crystal	symmetry	case	method	remark	result	observed
hexagonal In2GaAlO6	P-6m2	-	PBEsol	-	bulk modulus B_0 192 GPa	-
simple cubic Sn	-	-	PBEsol	-	volume per atom 27.7 Å³/atom	Sn (I41/amd): volume = 27.06 Å³/atom (298 K, diffraction)
orthorhombic Hf2Ti5N7	Immm	-	PBEsol	-	largest Hf–ligand distance in the first coordination shell 2.239 Å	-
tetragonal Cr6RuPdN2	P4/mmm	-	PBEsol	doubtful: it includes the strain energy of another functional's geometry	formation energy from the elements -0.28 eV atom⁻¹	-
tetragonal Mn2NiGaN	P4/mmm	-	r²SCAN	-	magnetic moment 1.07 Bohr magnetons per atom	-
trigonal WAlN2	P3m1	-	AM05	-	electronic DOS in a window of about ±0.2 eV centered on the Fermi energy 0.662 states/eV per atom; ⟨v_F⟩ 2.468 10⁵ m/s	-
monoclinic ordered Ge0.5Si0.5O2	P21/c	-0.5% uniaxial strain parallel to [010]	PW91	doubtful: the differences between the cells may be largely numerical noise or rounding	electron effective mass 0.36 m_0	-
La2Ag4InGa	R-3m	-	PET-MAD-S 1.6 (machine-learned potential)	-	volume per atom 22.6 Å³/atom	-